Simulation summary

DFT-HSE06 predicts that a Mo atom occupying a Ru lattice site in B20 RuSi (1 of 16 replaced) has a theoretical largest Eg near the Fermi energy of 0.337 eV and a theoretical electronic gap between occupied and empty levels of 0.000 eV. When undoped RuSi (P213) is measured, the band gap is 0.26 eV (electrical transport).
DFT-r2SCAN predicts that a neutral Ir-on-Si antisite in TaIrSi (space group Pnma) (24-atom cell, from the pure elements) has a defect formation enthalpy ΔHf of 2.35 eV.
rVV10 gives NbMoS2Se2 (space group P-1, #2) (remark: doubtful: it relaxed to a cell whose proportions differ from the given one's by over 8%) a density of states within about 0.4 eV of the Fermi energy of 0.590 states/eV per atom.
DFT-r2SCAN predicts that a neutral Zr monovacancy (site 2 of 2) in Zr2TiGeO8 (space group Cmm2, #35) (24-site supercell, all Δμ = 0 relative to the elemental phases) has a defect formation enthalpy ΔHf of 16.53 eV.
PET-OMat-S (machine-learned potential) predicts that Na3LiAu4Br8 (space group R-3m, #166) has a C44 of 1.43 GPa, a maximum phonon frequency at Γ (simulation cell) of 238.8 cm⁻¹, a ΔH_mix relative to LiAuBr2 (R-3m) and NaAuBr2 (R-3m) of 4.413 meV/atom and a νH of 0.396.
DFT-r2SCAN predicts that a neutral Te vacancy (site 3 of 3) in Pd3AuTe8 (space group C2/m) (36-atom cell, from the pure elements) has a defect formation enthalpy ΔHf of 1.04 eV.
rev-vdW-DF2 predicts that the HfCuGe2 (101) surface (space group P4/nmm, #129) (thickness t = 3.5 Å) (remark: doubtful: it includes the strain energy of another functional's geometry) has a surface energy γ of 1.59 J/m².
DFT-PBEsol gives Fe4Co2SnSi (space group P-4m2, #115) a formation enthalpy of -0.19 eV/atom.
DFT-HSE06 gives the Ti2Ni2GeSi (010) surface (space group Pmc2_1, #26) (thickness t = 7.0 Å) a theoretical E_gap of 0.00 eV.
DFT-r2SCAN gives the (100) surface of YbCuAs2 (space group P4/nmm) (7.8 Å film) a theoretical E_gap of 0.00 eV.
sX-LDA gives neutral antisite Cd on the Ca sublattice in CaH2CdO2Cl2 (space group P3m1, #156) (supercell of 32 atoms) a theoretical largest Eg near the Fermi energy of 4.128 eV and a theoretical electronic gap between occupied and empty levels of 4.128 eV.
WC predicts that a (001) film of Pb3S2Br2 (about 8 Å thick (on the ordered crystal's own axes), with Cl for the outermost Br) has a CBM depth below vacuum of 3.58 eV.
MACE-MPA-0 (machine-learned potential) predicts that SrAuIn (space group Pnma, #62) has an atomic volume of 27.1 Å3/atom.
DFT-PBEsol gives a neutral Hf vacancy in HfAu2 (space group I4/mmm) (27-atom cell, Hf-rich) a defect formation enthalpy ΔHf of 1.79 eV.
DFT (LDA) predicts that a neutral Cd monovacancy in a sheet of CdI2 (I-rich environment, 36 atoms per supercell) has a defect formation enthalpy ΔHf of 0.60 eV.
r2SCAN+rVV10 gives SrNbO3 (space group R-3c, #167) (remark: doubtful) a density of states within about 0.4 eV of the Fermi energy of 0.296 states/eV per atom.
PBEsol+DMFT gives a Cu atom occupying a Si lattice site in Ba3SiO5 (space group I4/mcm, #140) (1 of 4 replaced) a largest persistent d-electron local moment in the paramagnet of 0.006 Bohr magnetons and a highest instantaneous on-site magnetic moment of the d electrons of 0.123 Bohr magnetons.
DFT-PBEsol predicts that the (11-20) surface of CdSnS2 (space group P63mc) (9.9 Å film) has a theoretical E_gap of 1.37 eV.
HSE12 predicts that a (001)-oriented slab of MnBiSe2Br (thickness of about 13 Å, with substitution of the outermost Bi by In) has a theoretical E_gap of 0.00 eV.
DFT-PBEsol gives BaIn2O4 (space group Fd-3m) a bulk modulus of 118 GPa.
GLLB-SC gives pyrite-type SiN2 a theoretical E_gap of 7.59 eV.
DFT-r2SCAN gives Y3Ir2RhZn3 (space group P-62m) a lattice constant a of 7.102 Å and a c-axis lattice parameter of 3.886 Å.
vdW-DF3-opt1 predicts that neutral interstitial C in Rh3Zn (space group P6_3/mmc, #194) (supercell of 24 atoms) has a density of states within about 0.4 eV of the Fermi energy of 1.041 states/eV per atom.
revPBE0 gives 4H-ZnS a theoretical largest Eg near the Fermi energy of 4.056 eV and a theoretical electronic gap between occupied and empty levels of 4.056 eV. Experimentally, ZnS (P63mc) has a band gap of 3.85 eV (4H).
PBEsol+D3(BJ) predicts that Ba4SeSTe2 (space group Pmm2, #25) has a directionally averaged hole effective mass (harmonic mean) of 0.424 m₀.
DFT-r2SCAN predicts that the Pb2Sn2SeTe3 (010) surface (space group C2/m, #12) (thickness t = 4.4 Å) has an ionisation energy of 4.69 eV.
DFT (LDA) predicts that the TiPo (11-20) surface (space group P6_3/mmc, #194) (thickness t = 5.6 Å) has a work function of 4.01 eV.
DFT-PBEsol predicts that P substituting for O (next to 2 Ge) in Ba2CuGe2O7 (space group P-421m) (1 in 28) has a net spin magnetic moment per cell of 3 Bohr magnetons and a maximum spin magnetic moment on a single atom of 0.568 Bohr magnetons.
PBEsol+SOC predicts that ZrMn2P2 (space group I4/mmm, #139) has a density of states within about 0.2 eV of the Fermi energy of 0.823 states/eV per atom.
DFT-r2SCAN predicts that Ca5ZnIn4 (space group P4/mmm, #123) has a density of states within about 0.2 eV of the Fermi energy of 0.441 states/eV per atom.
DFT-HSE06 gives the double perovskite CaHe2ZrF6 (110) surface (thickness t = 6.0 Å) a theoretical E_gap of 8.83 eV.
DFT (LDA) gives a neutral Zr monovacancy (14-fold site) in Zr5Al2Sb (space group Fmmm, #69) (supercell of 32 atoms) a density of states within about 0.4 eV of the Fermi energy of 1.061 states/eV per atom.